Calculated properties

Formula  Space group  System  experiment  Functional  Remark  Result
In2GaPSb2  Imm2  -  -  MACE-MPA-0 (machine-learned potential)  -  lowest optical phonon at the zone centre (negative if imaginary) 44.44 cm⁻¹
PtFe  R-3m  -  PtFe (P4/mmm): formation enthalpy = -46 kJ/mol (high-temperature direct synthesis calorimetry)  MACE-MPA-0 (machine-learned potential)  -  formation energy -0.13 eV per atom
tungsten disulfide  -  2D slab, +4.5% uniaxial strain along a shortest lattice vector  -  PBE0@PBE  -  theoretical band gap 2.58 eV
MoTaSe4  -  2D slab, on the lattice of HfTaSe4  -  PBE  -  theoretical band gap 0.00 eV
hexagonal nickel(II) telluride  -  -  -  vdW-DF-cx  -  density of states within about 0.2 eV of the Fermi level 0.605 states/eV per atom; mean Fermi velocity 4.909 10⁵ m/s
Zn3B2Ge3C2  P-6m2  -  -  PBEsol  -  formation energy 0.67 eV per atom
CdHgZnS3  Cm  -  -  PW91  doubtful: it includes the strain energy of another functional's geometry  formation energy -0.55 eV per atom
LiIr6P4  P-6m2  -  -  SevenNet-0 (machine-learned potential)  -  lowest optical phonon at the zone centre (negative if imaginary) -31.86 cm⁻¹
CuSbTe2  P-4m2  -  -  SevenNet-0 (machine-learned potential)  -  shear modulus (Hill average) 4.03 GPa; Young's modulus (Hill average) 11.71 GPa; elastic constant C11 50.88 GPa; elastic constant C12 31.63 GPa; elastic constant C13 40.75 GPa; elastic constant C33 56.38 GPa
TiNb3CN3  P4/mmm  -  -  PBEsol  -  formation energy -1.23 eV per atom
manganese phosphorus trisulfide  C2/m  -  ordered moment = 4.43 μB (monoclinic layered, antiferromagnetic, for Mn, neutron powder diffraction)  r²SCAN  not the ground state  largest spin moment on one atom 4.400 μB
WNbS4  P-6m2  -1% biaxial strain in the (0001) plane  -  GFN1-xTB (tight binding)  -  density of states within about 0.2 eV of the Fermi level 0.715 states/eV per atom; energy relative to the unstrained cell 1.809 meV/atom; mean in-plane stress, positive in tension -1.970 GPa